Calculations on pyrite-type platinum diphosphide with GGA-PBEsol yield a volume of 15.4 Å³/atom. In experiments on it, the volume is 15.40 Å³/atom (diffraction).

With GGA-PBEsol, we obtain for VS2 in Pa-3 (+2% biaxial strain in the (001) plane, other dimensions held) a mean distance to the nearest neighbour of 2.398 Å, a shortest distance from S to its first shell of neighbours of 2.398 Å and a longest distance from S to its first shell of neighbours of 2.704 Å.